Calculated properties

Calculations on Ag<sub>2</sub>TeS<sub>3</sub> in Cc with r²SCAN+rVV10 yield a volume of 23 Å³ per atom. When Ag2TeS3 (Cc) is measured, the volume is 22.90 Å³/atom (diffraction). With r²SCAN+U, we obtain for TlBiFeO<sub>3</sub>Cl in P4/nmm a volume of 18 Å³ per atom. With PBE, we obtain for vanadium(III) phosphate in I-4 a volume of 17 Å³ per atom. In the lab, VPO4 (Cmcm) shows a volume of 10.65 Å³/atom (diffraction). With r²SCAN+U, we obtain for BeV<sub>2</sub>O<sub>6</sub> in I4/mmm a volume of 23 Å³ per atom. Calculations on LiNi<sub>4</sub>O<sub>5</sub> in C2/m with r²SCAN+U yield a volume of 9 Å³ per atom. With r²SCAN, we obtain for NaPbIrF<sub>6</sub> in P312 a volume of 16 Å³ per atom. With PBE, we obtain for ScIr<sub>2</sub>Ga in I4/mmm a volume of 15 Å³ per atom. Calculations on Cs2CeAt6 in I4/m with r²SCAN+rVV10 yield a volume of 49 Å³ per atom. Calculations on KPt<sub>2</sub>As<sub>2</sub> in I4/mmm (no spin) with r²SCAN yield a volume of 20 Å³ per atom. With r²SCAN, we obtain for Na2SnSe3 in C2/m a volume of 25 Å³ per atom. With r²SCAN, we obtain for TlPdF<sub>3</sub> in Pm-3m a volume of 16 Å³ per atom. Calculations on trisodium vanadate in I-42m with r²SCAN+D3 yield a volume of 14 Å³ per atom. Calculations on cubic double perovskite Ba<sub>2</sub>BiTaO<sub>6</sub> with r²SCAN+rVV10 yield a volume of 16 Å³ per atom. With r²SCAN+U, we obtain for EuCr2O4 in P2/c a volume of 12 Å³ per atom. Calculations on MnZr6I12 in R-3 with r²SCAN+U+rVV10 yield a volume of 34 Å³ per atom. With r²SCAN, we obtain for NaCu<sub>5</sub>S<sub>6</sub> in R-3m a volume of 17 Å³ per atom.